Calculated properties

ZrNbVW (#216); DFT-LDA; V/N: 16.2 Å^3/atom
tilasite (CaMgAsO4F); rMS-RPBEl; V/N: 12.9 Å^3/atom [measured: volume 12.11 Å³/atom (diffraction)]
CsInCl2 (C2/c); PET-OMat-S (machine-learned potential) (remark: doubtful: it relaxed to a cell whose proportions differ from the given one's by over 8%; without LO-TO splitting); highest optical phonon frequency at Γ: 138 cm⁻¹
Hf2ZrTi3N6 (#12), -1.6% uniaxial strain along [100]; PET-MAD-S 1.6 (machine-learned potential) (remark: without LO-TO splitting); highest optical phonon frequency at Γ: 556 cm⁻¹
Ba2LaTaO6 (#12), at 5 GPa; ωB97X; calculated energy gap: 10.29 eV
VGe2 (#139); PET-OMAD-S (machine-learned potential); V/N: 14.3 Å^3/atom
Ga5PAsSb3 (#160), -0.8% biaxial strain in the (10-10) plane; PET-OMAD-S (machine-learned potential); lowest Γ-point phonon frequency excluding acoustic modes (imaginary reported as negative): 32.90 cm⁻¹
SnHf2SiO8 (#65); r2SCAN meta-GGA; lowest Γ-point phonon frequency excluding acoustic modes (imaginary reported as negative): 79.31 cm⁻¹